Computed values

Compound & Space group & System & Method & Remark & Result & experiment \\
\hline
LaAlOTe$_{2}$ & Pca2$_{1}$ & - & GW (G0W0 from PBE) & - & computed E$_{g}$ 1.26 eV & - \\
MoC (molybdenum monocarbide) & Cmcm & at 4 GPa & r2SCAN+SOC & - & density of states N(E) averaged over approximately E$_{F}$ ± 0.2 eV 0.469 states/eV per atom; average electron speed at the Fermi level 6.132 10⁵ m/s & - \\
VMnCd & I4mm & - & GGA-PBEsol & - & density of states N(E) averaged over approximately E$_{F}$ ± 0.2 eV 0.414 states/eV per atom; average electron speed at the Fermi level 1.811 10⁵ m/s; isotropic shear modulus μ (Hill approximation) 75.35 GPa; modulus of elasticity (Hill average) 194.7 GPa; elastic stiffness coefficient c$_{11}$ 282.8 GPa; elastic stiffness coefficient c$_{12}$ 116.5 GPa & - \\
CsZnP & P6$_{3}$/mmc & - & GGA-PBEsol & - & bulk modulus K 38 GPa & - \\
Ga$_{4}$PAs$_{2}$Sb & P-4m2 & - & PET-OMat-S (machine-learned potential) & - & lowest zone-center optical phonon frequency (negative if imaginary) 55.04 cm⁻¹ & - \\
NaRbKSb & F-43m & - & PET-OMat-S+D3(BJ) (machine-learned potential) & - & lowest zone-center optical phonon frequency (negative if imaginary) 25.39 cm⁻¹ & - \\
α-cristobalite silicon dioxide & - & +2% biaxial strain in the (100) plane & r²SCAN & without LO-TO splitting & highest-frequency Γ mode without LO–TO splitting 1220 cm⁻¹ & unstrained SiO2 (P41212): highest zone-centre phonon = 1196 cm⁻¹ (powder, infrared spectroscopy) \\
TaNb3Ru2 & Amm2 & - & r²SCAN & - & density 11.08 g/cm3; avg. NN distance r$_{NN}$ 2.748 angstrom; lattice parameter a 4.520 angstrom; lattice parameter b 4.522 angstrom; c-axis length 9.701 angstrom; average distance from Ta to its 14 nearest neighbors 2.967 angstrom & - \\